rhombohedral In2PAs in R3m / LDA / mean atomic volume 26.0 Å^3/atom
monoclinic GeSi7 in Cm, P1 before optimization / LDA (remark: doubtful: it includes the strain energy of another functional's geometry) / ΔE_f 0.01 eV per atom
monoclinic SnGe3Si2N8 in Pm, +1.6% uniaxial deformation along [010] / SevenNet-0 (machine-learned potential) / strain energy 2.923 meV/atom / uniaxial stress σ (positive in tension) 4.633 GPa
anatase-type stannic oxide / PBE / lowest zone-centre optic mode frequency (negative when imaginary) 141.3 cm⁻¹
rhombohedral Mg2Zn3Se5 in R3m / AM05 / mean atomic volume 24.8 Å^3/atom
W3GeSi5 in Fmm2 / PBE / mean atomic volume 14.0 Å^3/atom
CdSnS2 in Pmm2, on the lattice of PbSnS2 / PBEsol / mean nearest-neighbour distance 2.705 Å / ⟨d⟩ from the Cd site to its 6 NNs 2.940 Å
NaSrLaTeO6 in F-43m / r2SCAN / ΔE_f -2.42 eV per atom
orthorhombic Rb3PtVO4 in Cmcm / PBE+U / net magnetic moment μ 0.00 Bohr magnetons per atom
cubic RuFe in Pm-3m / SCAN (remark: doubtful) / ΔE_f 0.09 eV per atom
TaVTe8 in P422, +2.4% biaxial strain in the (110) plane / PBE / ε_zz (z normal to the (110) plane) -0.930 %
tetragonal Pb2TeS in P4/mmm / r2SCAN / calculated energy band gap 0.31 eV
tetragonal Ga2AlPAs2 in I-4m2 / PW91 (remark: doubtful: it includes the strain energy of another functional's geometry) / ΔE_f -0.42 eV per atom
tetragonal LuCoGa5 in P4/mmm / LDA / N(E) within ~0.2 eV of E_F 0.257 states/eV per atom
orthorhombic TiSO5 in Pnma, under uniaxial strain of +2% in the [010] direction, other dimensions fixed / PBEsol / mean nearest-neighbour distance 1.565 Å / shortest bond length from O to its first coordination sphere 1.463 Å / maximum first-shell O–neighbour separation r_max 1.797 Å
trigonal BAlAsBi in P3m1 / PET-OMat-S (machine-learned potential) / mean atomic volume 21.2 Å^3/atom
cubic Sr3CdF8 in Pm-3m / PBE / CBM effective mass 0.59 m_0
hexagonal SbNbS4 in P-6m2 / PBE (remark: doubtful: it includes the strain energy of another functional's geometry) / ΔE_f -0.38 eV per atom
orthorhombic tritungsten carbide in Pnma, -2.4% equibiaxial strain in (010) / rev-vdW-DF2 / N(E) within ~0.4 eV of E_F 0.478 states/eV per atom
hexagonal W3Ru3AlSi2 in P-62m / PET-OMat-S (machine-learned potential) / mean atomic volume 14.4 Å^3/atom
monoclinic KH2PO3Se in Cm / PBEsol / mean atomic volume 14.7 Å^3/atom
cubic LiRhIn2 in Fm-3m / PBE / density 8.142 g/cc / mean nearest-neighbour distance 2.822 Å / unit-cell parameter a 6.518 Å / ⟨d⟩ from the Rh site to its 8 NNs 2.822 Å
vanadium(III) chloride, 2D sheet, in-plane ε_xx = ε_yy = -1.2% / LDA / calculated energy band gap 0.00 eV
PtSSe, 2D sheet / GLLB-SC / directionally averaged hole effective mass (harmonic mean) 1.201 m_0
orthorhombic IrIn2 in Fddd, +0.8% equibiaxial strain in (010) / PBE / mean atomic volume 20.7 Å^3/atom
monoclinic Mo3W5N8 in Cm / revPBE / N(E) within ~0.4 eV of E_F 0.396 states/eV per atom
A15 V3Si in Pm-3n / rVV10 / mean atomic volume 13.1 Å^3/atom; vs experiment: volume 13.15 Å³/atom (diffraction)
monoclinic HfZrSn2S8 in C2/m, under uniaxial strain of +1% in the [010] direction, other dimensions fixed / r2SCAN / strain energy 0.571 meV/atom / uniaxial stress σ (positive in tension) 0.862 GPa
hexagonal Sc2YAlO6 in P-6m2 / r2SCAN / mean atomic volume 12.3 Å^3/atom
cubic mercury(II) fluoride in Fm-3m, under 2.5 GPa pressure / PBE+D3(BJ) / calculated smallest direct gap 0.905 eV
cubic BaMoO3, +1% equibiaxial strain in (110) / PBEsol / density 7.130 g/cc / mean nearest-neighbour distance 2.175 Å / shortest bond length from O to its first coordination sphere 2.010 Å / maximum first-shell O–neighbour separation r_max 2.028 Å / ε_zz (z normal to the (110) plane) -0.829 %; vs experiment: unstrained BaMoO3 (perovskite type, Pm-3m): density 7.079 g/cm³ (X-ray cell volume)
C14 Laves phase NbFe2 in P63/mmc / PBE / mean atomic volume 13.1 Å^3/atom